Computed values

Within DFT-r2SCAN, LaFeSnN [P4/nmm] (spins alternating (100) planes) is found to have a density of states N(E) averaged over approximately EF ± 0.4 eV of 0.464 states/eV per atom, a largest atomic spin magnetic moment of 2.653 Bohr magnetons and an E − EFM (reference started ferromagnetic) of 265.9 meV per Fe atom.
Within vdW-DF2, ordered Hf₀.₅Zr₀.₅Mo₂O₈ [C2] ((001) plane strained biaxially by -0.5%) is found to have a calculated lowest direct bandgap of 3.015 eV.
Experimentally, CdIn2O4 (Fd-3m) at ambient pressure has a volume of 13.75 Å³/atom (diffraction). Within SevenNet-l3i5 (machine-learned potential), spinel cadmium indate [Fd-3m] (external pressure of 8 GPa) is found to have a volume per atom of 13.7 Å³/atom.
C₁₄H₈Fe₂N₆O₄S₄ [P-1] (external pressure of 2 GPa) was studied in LDA+U, where its total magnetic moment per atom equals 0.05 μB per atom.
lithium calcium magnesium chloride (Li₂CaMgCl₆) [R3] was studied in DFT-r2SCAN, where its bulk modulus B equals 34 GPa.
CuMnO2 [R-3m] was studied in PBEsol+DMFT, where its largest lasting magnetic moment of any d shell in the paramagnetic regime equals 3.929 Bohr magnetons and its largest instantaneous d-shell magnetic moment equals 4.006 Bohr magnetons.
Within DFT (LDA), HfNbCSn [P-3m1] is found to have a calculated VBM–CBM gap of 0.00 eV.
Within PET-OMat-S (machine-learned potential), cesium lanthanum arsenide (CsLaAs) [Imm2] is found to have a lowest ω_opt(Γ) (< 0 if imaginary) of -66.13 1/cm.
When Ba2In2O5 (Ima2) is measured, the optical gap is 2.94 eV (at an unstated temperature, by diffuse reflectance spectroscopy, on a polycrystal). Within TASK, barium indate [Ima2] (uniaxial strain ∥ [010]: +1%) is found to have a calculated VBM–CBM gap of 2.28 eV.
SrCaSn2O6 [P4/mmm] was studied in MACE-MPA-0 (machine-learned potential) (remark: without LO-TO splitting), where its maximum zone-center phonon frequency (no LO-TO splitting) equals 752 1/cm.
ordered Mg₀.₂₅Cd₀.₂₅Hg₀.₅S [Pmm2] (same cell size and shape as MgCdHg₂Se₄) was studied in DFT-r2SCAN, where its calculated lowest direct bandgap equals 0.761 eV.
calcium nickel silicide (CaNi₃Si₂) [P6/mmm] ((10-10) plane strained biaxially by -1%) was studied in OFR2, where its density of states N(E) averaged over approximately EF ± 0.2 eV equals 0.614 states/eV per atom.
the Ru-Pt-Ga compound Ru₂PtGa₃ [P4/mmm] was studied in MS-PBEl, where its volume per atom equals 13.8 Å³/atom.
Within MS-B86bl, FeSi2 [Fm-3m] (+1% biaxial strain in the (111) plane) is found to have a density of states N(E) averaged over approximately EF ± 0.2 eV of 0.867 states/eV per atom, a ⟨vF⟩ of 4.085 10⁵ m/s, a strain energy of 1.581 meV per atom and a half-trace of the in-plane stress tensor (compression negative) of 1.879 GPa.
Within DFT-r2SCAN, AgCNSe [Pnnm] (same cell size and shape as AgCNS) is found to have a mean NN distance of 1.571 angstrom and an average distance from the Se site to its first coordination shell of 1.800 angstrom.
ordered AlP₀.₅As₀.₅ [R-3m] (same cell size and shape as Ga₂PAs) was studied in WC, where its calculated lowest direct bandgap equals 0.527 eV.